Simulation summary

Mg2HgZn3O6 (C2)
functional: mBJ
remark: doubtful
hole effective mass (harmonic mean over directions): 1.396 m₀

silver subfluoride (Ag2F) (P-3m1), Bi at the Ag position (Bi_{Ag}), on 1 of 18 sublattice sites
functional: PBEsol
electronic DOS in a window of about ±0.4 eV centered on the Fermi energy: 0.167 states/eV per atom

CoCu (P63/mmc), (10-10) facet, 4.3 Å thick layer
functional: PBEsol
magnetization M: 0.84 μB/atom

CuPt-type InAlP2
functional: HSE06@PBE
calculated band gap: 2.13 eV
experiment: Al0.5In0.5P (alloy, F-43m): smallest direct gap 2.69 eV (film, 5 K)

TiTaSi2 (Immm), (100) facet, 8.9 Å thick layer
functional: WC
vacuum work function: 4.08 eV

full-Heusler TiCo2Sn, (110) facet, 6.4 Å thick layer
functional: r²SCAN
remark: doubtful
electronic DOS in a window of about ±0.2 eV centered on the Fermi energy: 0.558 states/eV per atom
degree of spin polarisation around EF: -5.14 %
maximum local spin moment: 1.180 μ_B

In4TeSe2S (P3m1)
functional: MACE-MPA-0+D3(BJ) (machine-learned potential)
C44: 5.16 GPa

Bi2Te3 (bismuth(III) telluride) (R-3m)
functional: PBE+D3(BJ)
remark: doubtful: the gap is so narrow that the bands may be inverted
hole effective mass (harmonic mean over directions): 0.058 m₀
experiment: hole mass 0.2 m_e (300 K)

SnGe2SeTe2 (Cm)
functional: PBEsol
unit-cell parameter a: 7.369 Å
cell length b: 4.175 Å
unit-cell parameter c: 10.24 Å
density: 6.307 g cm⁻³
average nearest-neighbor distance ⟨dNN⟩: 2.787 Å
β (conventional cell): 90.58 deg

TiVSi4 (P2/c), (001) facet, 6.1 Å thick layer
functional: r2SCAN+rVV10
remark: doubtful
vacuum work function: 4.38 eV

L11 NiCu, (11-20) facet, 5.0 Å thick layer
functional: PBEsol
magnetization M: 0.22 μB/atom

La2Sn (P63/mmc)
functional: r²SCAN
electronic DOS in a window of about ±0.2 eV centered on the Fermi energy: 1.631 states/eV per atom

Zn2SSe (P-4m2), neutral S on the Se site (S_{Se}), relative to the pure elements, supercell of 32 atoms
functional: r²SCAN
energy of formation: -0.31 eV

rutile hafnium dioxide, neutral missing O atom (v_{O}), 24-atom host supercell
functional: r²SCAN
average outward displacement of the defect's nearest neighbors: -0.018 Å
maximum change in position of a host atom: 0.049 Å

TaWSe2Te2 (P3m1), neutral missing Se atom (v_{Se}) (next to 3 W), relative to the pure elements, supercell of 24 atoms
functional: rev-vdW-DF2
energy of formation: 3.64 eV

Mg2AsI (P3m1), (11-20) surface, 8.2 Å film
functional: PBEsol
average nearest-neighbor distance ⟨dNN⟩: 2.642 Å
film thickness (nucleus to nucleus): 7.050 Å
separation of the closest pair of atoms: 2.542 Å

HfZrN2 (P-6m2), (11-20) facet, 4.8 Å thick layer
functional: PET-OMat-S (machine-learned potential)
specific surface energy: 2.00 J/m2

Te5Se7 (P1), neutral missing Te atom (v_{Te}) (site 2 of 5), 36-atom host supercell
functional: PBEsol
average outward displacement of the defect's nearest neighbors: 0.213 Å
maximum change in position of a host atom: 0.602 Å

NiO (nickel monoxide) (R-3m)
functional: PBE+U
maximum local spin moment: 1.655 μ_B
experiment: ordered moment 2 μB (rhombohedral, for Ni, neutron diffraction)

Al2PAs (P3m1), (11-20) facet, 7.9 Å thick layer
functional: PBEsol
specific surface energy: 0.79 J/m2

Bi3Sb3SeTe8 (P1), neutral Se on the Te site (Se_{Te}) (site 1 of 8), 30-atom host supercell
functional: PBE+D3(BJ)
average outward displacement of the defect's nearest neighbors: -0.040 Å
maximum change in position of a host atom: 0.061 Å

LiAgReI6 (R3), atomically thin sheet, layer count 1
functional: HSE06@PBE
maximum local spin moment: 2.109 μ_B

CsKNaAlH6 (F-43m)
functional: PBEsol+D3(BJ)
CBM effective mass: 0.38 m₀

Na3LiH4 (Pm-3m)
functional: PBEsol
V/N: 12.4 Å3/atom

Zn3S2Se (P3m1)
functional: PET-OMat-S (machine-learned potential)
V/N: 21.3 Å3/atom

Nb2O5 (niobia) (Pmmn), (010) facet, 19.3 Å thick layer
functional: r²SCAN
CBM depth below vacuum: 4.43 eV
experiment: Nb2O5 (phase not stated): electron affinity 4.25 eV (from conduction band minimum versus vacuum)

clinopyroxene magnesium metagermanate, (001) facet, 7.7 Å thick layer
functional: PBE
IP: 6.41 eV

RuNiGe2 (P4/mmm), (110) facet, 4.3 Å thick layer
functional: PBE
vacuum work function: 4.77 eV

HfZr2Se6, atomically thin sheet
functional: HSE06
calculated largest gap near EF: 1.085 eV
calculated E_gap (HOMO-LUMO): 1.085 eV

In2Ga2As3Sb (R3m), (11-20) facet, 4.2 Å thick layer
functional: r²SCAN
IP: 5.29 eV

NiNbO4 (P2/c), (001) facet, 9.9 Å thick layer
functional: r²SCAN
magnetization M: 0.17 μB/atom

GaAlNP (Cm)
functional: PBEsol
Voigt–Reuss–Hill shear modulus: 62.85 GPa
VRH-averaged elastic modulus E: 160.2 GPa